First-principles data

Formula; Space group; Case; Method; Result; measured
CdZn3S4; P-43m; interstitial Al; the study of a defect (r2SCAN, against HSE06's band edges); "energy of formation of the defect with the Fermi energy at the gap centre, in the growth limit that favours it 2.34 eV; interstitial formation energy at mid-gap (elemental reference) 1.52 eV"; -
tetragonal Fe5Si2B; I4/mcm; -; r2SCAN meta-GGA; "elongation of the Wulff shape 1; particle flatness (Wulff model) 1.2; surface energy weighted by Wulff facet area fractions 2.03 J/m²; formation energy of a 5 nm nanoparticle -0.056 eV/atom; particle sphericity from the Wulff construction 0.96; A({001})/A_total from the Wulff construction 6.6 %"; -
orthorhombic lead zirconium oxide PbZrO3; Pbam; Fe substitutional on Zr (Fe_Zr); r2SCAN, against HSE06's band edges; "E_C − E_D 3.18 eV; acceptor ionization energy ΔE_A from the valence band edge 0.84 eV; distance of the deepest charge transition level from the closer band edge 1.06 eV; defect-related photoluminescence (PL) peak energy 1.92 eV; classical capture barrier 1.05 eV"; -
MoN; P63/mmc; (10-11) surface; DFT (PBEsol); surface formation energy 2.3 J/m²; -
orthorhombic nickel zinc phosphide Ni2ZnP(111) surface; Pnma; spin-paired calculation; r2SCAN meta-GGA; work function Φ 4.8 eV; -
orthorhombic cerium nickel ruthenium boride CeNiRu2B2; Cmmm; -; r2SCAN meta-GGA; "calculated density 9.38 g/cm3; ΔE vs. competing phases -42 meV/atom; E_coh per atom 6.18 eV/atom; density of states at the Fermi energy 0.57 per eV per atom"; -
rhombohedral lanthanum nickel cobalt oxide La2NiCoO6; R-3; -; HSE06 hybrid DFT; formation energy per atom -2.4 eV/atom; -
triclinic ordered CaZr0.25Ti0.75GeO5; P-1; As substitutional on Ti (As_Ti); the study of a defect in HSE06 (with r2SCAN's lattice and size correction); "donor level below the CBM (HSE06) 0.96 eV; HSE06 defect acceptor level above the VBM 3.71 eV; min(E_T − E_V, E_C − E_T) for the deepest defect level in HSE06 0.96 eV"; -
orthorhombic yttrium gallium telluride Y2GaTe; Cmcm; neutral Te vacancy defect (Vac_Te); r2SCAN+rVV10; net magnetic moment of the vacancy supercell relative to the pristine supercell 1.76 Bohr magnetons; -
rhombohedral hafnium carbide Hf8C5; R-3m; -; r2SCAN meta-GGA; "G-modulus 115 GPa; modulus of elasticity in tension 283 GPa"; -
orthorhombic Sc-Cd-Sn compound ScCdSn; Cmmm; -; r2SCAN+rVV10; "calculated density 7.02 g/cm3; ΔE vs. competing phases 28 meV/atom; E_coh per atom 3.48 eV/atom; density of states at the Fermi energy 0.42 per eV per atom"; -
cubic zinc indium gallium nitride ZnIn7Ga24N32; P-43m; -; r2SCANh; "calculated density 6.39 g/cm3; ΔE vs. competing phases 78 meV/atom"; -
rock-salt SnSe; Fm-3m; -; r2SCAN+rVV10; formation energy per atom -0.4 eV/atom; SnSe (Pnma): formation enthalpy = -21.7 kcal/mol (298 K, hot-zone calorimetry)
rhombohedral Zr-V-Al compound Zr2VAl3; R-3m; -; r2SCAN meta-GGA; average volume per atom 18 A^3/atom; -
orthorhombic thallium tungsten oxide Tl3WO7; Cmcm; -; r2SCAN meta-GGA; bulk modulus B 125 GPa; -
hexagonal Eu-In compound EuIn2; P6_3/mmc; -; r2SCAN meta-GGA; average volume per atom 28 A^3/atom; volume = 28.11 Å³/atom (diffraction)